First-principles data

| Compound | Symmetry | Case | Theory | Remark | Result | observed |
|---|---|---|---|---|---|---|
| Sc2S2Se | I-4m2 | (100) surface, 7.6 Å film | GGA-PBEsol | - | surface energy 0.48 J m⁻² | - |
| WTe₂ | #31 | isolated sheet, number of layers: 1 | LDA | - | work function φ 4.64 eV | WTe2 (Pmn21): work function = 4.9 eV ((001) face, laser ARPES) |
| ordered MoS₁.₅Te₀.₅ | #8 | isolated sheet, 2 layers thick | GLLB-SC | - | effective mass of electrons 0.58 m_e | - |
| Pb2SnSeTe2 | Imm2 | (100) surface, 8.9 Å film | GGA-PBE | doubtful: it includes the strain energy of another functional's geometry | surface energy 0.21 J m⁻² | - |
| ordered Mg₀.₅Zn₀.₅O | #156 | (11-20) slab, 6.5 Å thick | GGA-PBE | doubtful: it includes the strain energy of another functional's geometry | surface energy 1.32 J m⁻² | - |
| KSbO₂ | #15 | (001) slab, 11.5 Å thick | LAK | - | calculated lowest direct band-gap energy E_dir 2.312 eV | - |
| FePd | R-3m | (11-20) surface, 4.0 Å film | LDA | - | work function φ 4.66 eV | - |
| NaCrSe₂ | #166 | - | B3LYP | - | calculated largest eigenvalue gap in the neighborhood of the Fermi level 1.892 eV; calculated HOMO-LUMO gap 1.892 eV; highest spin moment of any atom 2.991 μB | ordered moment = 2.36 μB (for Cr, powder neutron diffraction) |
| ordered Na₀.₈Li₀.₂F | #166 | neutral sodium-site vacancy (V_Na) (site 1 of 2), 30 atoms per supercell | GGA-PBEsol | - | cell spin magnetic moment 1 μB; highest spin moment of any atom 0.140 μB | - |
| ordered Cd₀.₅Hg₀.₅Te | #160 | indium substituting for mercury (In_Hg), 1 out of 7 | GGA-PBE | doubtful | substitution energy E_sub -0.21 eV | - |
| Mn2CoNiP2 | P21/m | (010) surface, 6.8 Å film | GGA-PBEsol | - | net magnetization 0.96 μB/atom | - |
| Ni₃S₄ | #141 | neutral nickel-site vacancy (V_Ni) (4-fold site), Ni-rich limit, 28-atom supercell | GGA-PBEsol | - | defect formation enthalpy ΔHf 1.55 eV | - |
| ordered Al₀.₂₅In₀.₇₅N | #215 | - | r2SCAN+D4 | - | mean atomic volume 14.0 Å³/atom | - |
| LiPt3CdZn3 | P-4m2 | - | LDA | - | DOS within ~0.4 eV of EF 0.329 states/eV per atom | - |
| InBAs₂ | #156 | (11-20) slab, 3.8 Å thick | GGA-PBEsol | - | average nearest-neighbor distance ⟨dNN⟩ 2.144 Å; distance between the top and bottom atomic planes of the slab 2.813 Å; shortest interatomic distance 1.992 Å | - |
| WSiC₂ | #186 | - | GGA-PBEsol | - | cell length a 3.088 Å; lattice parameter c 11.19 Å | - |